Simulation summary

| compound | space group | expt. | theory | remark | highest zone-center phonon [cm-1] |
|---|---|---|---|---|---|
| triclinic NbV<sub>2</sub>O<sub>6</sub> | P1 | - | r2SCAN+U | without LO-TO splitting | 810 |
| monoclinic Ca<sub>2</sub>SnO<sub>2</sub>Se<sub>2</sub> | C2/m | - | r²SCAN | without LO-TO splitting | 564 |
| LaYZr2O7 | Imma | - | r²SCAN | has imaginary modes; without LO-TO splitting | 763 |
| CaMn(PO4)2 | P-3 | - | r2SCAN+U | has imaginary modes; without LO-TO splitting | 1164 |
| orthorhombic CaVSb<sub>2</sub>O<sub>8</sub> | Cmmm | - | r2SCAN+U | without LO-TO splitting | 783 |
| monoclinic potassium selenocyanate | P2<sub>1</sub>/c | highest zone-centre phonon = 2074 cm⁻¹ (powder, Raman) | r2SCAN+rVV10 | without LO-TO splitting | 2106 |
| rhombohedral BiMg<sub>2</sub>MnO<sub>6</sub> | R3 | - | r2SCAN+U | without LO-TO splitting | 613 |
| orthorhombic Sb(TeO<sub>3</sub>)Cl | Pnma | - | r2SCAN+rVV10 | has imaginary modes; without LO-TO splitting | 807 |
| tetragonal Ag<sub>3</sub>NpF<sub>8</sub> | I4/mmm | - | r²SCAN | has imaginary modes; without LO-TO splitting | 386 |
| rhombohedral chromium aluminum carbide | R-3m | - | r²SCAN | without LO-TO splitting | 704 |
| ZrVO4 | P21/c | - | r2SCAN+U | has imaginary modes; without LO-TO splitting | 794 |
| monoclinic FeZr<sub>2</sub>S<sub>4</sub> | Cm | - | r²SCAN | without LO-TO splitting | 391 |
| monoclinic AgCu<sub>2</sub>SnF<sub>8</sub> | C2/m | - | r²SCAN | has imaginary modes; without LO-TO splitting | 529 |
| MnAlCr2Se6 | R3 | - | r²SCAN | without LO-TO splitting | 274 |
| orthorhombic yttrium scandate | Ibca | - | r²SCAN | without LO-TO splitting | 639 |
| rhombohedral Cu<sub>3</sub>VTe<sub>3</sub>S | R3m | - | r²SCAN | without LO-TO splitting | 420 |